PET-OMat-S (machine-learned potential) predicts that TaRu3 (Pm-3m, cubic) has a volume of 14.8 Å³/atom.

Experiment gives unstrained TiO2 (P21/c) a volume of 8.68 Å³/atom (diffraction). PET-OMat-S (machine-learned potential) gives baddeleyite TiO2 (biaxial ε_∥ = -0.5%, (010) plane) a volume of 9.9 Å³/atom.

SevenNet-l3i5 (machine-learned potential) gives AuBi (P4/mmm, tetragonal) a volume of 24.5 Å³/atom.

EAM (force field) gives AgCu5Al2 (R-3m, rhombohedral) a volume of 13.8 Å³/atom.

PET-OMat-S (machine-learned potential) predicts that Pd2CuAg (C2/m, monoclinic) has a volume of 15.1 Å³/atom.

r²SCAN+rVV10 predicts that CdPbO2 (P4/nmm) has a volume of 16.7 Å³/atom.

GGA-PBEsol predicts that Pb3HfTi2O9 (Cmmm, orthorhombic) has a volume of 12.8 Å³/atom.

rev-vdW-DF2 gives W4SSe7 (P3m1, trigonal) (biaxial ε_∥ = +0.8%, (0001) plane) a volume of 20.5 Å³/atom.

GGA-PBEsol predicts that TaVSe5 (I4mm) (at 4 GPa) has a volume of 32.7 Å³/atom.

In the lab, unstrained YAlO3 (P63/mmc) shows a volume of 12.34 Å³/atom (diffraction). r²SCAN gives YAlO3 (R-3c, rhombohedral) (biaxial ε_∥ = +1.5%, (0001) plane) a volume of 10.3 Å³/atom.

In experiments on CdSe (P63mc), the volume is 28.05 Å³/atom (diffraction). r²SCAN+D3(BJ) gives hexagonal CdSe a volume of 28.3 Å³/atom.

In the lab, CO2 (Pa-3) at ambient pressure shows a volume of 14.82 Å³/atom (150 K, diffraction). r²SCAN predicts that alpha-quartz-type CO2 (under 9 GPa) has a volume of 6.8 Å³/atom.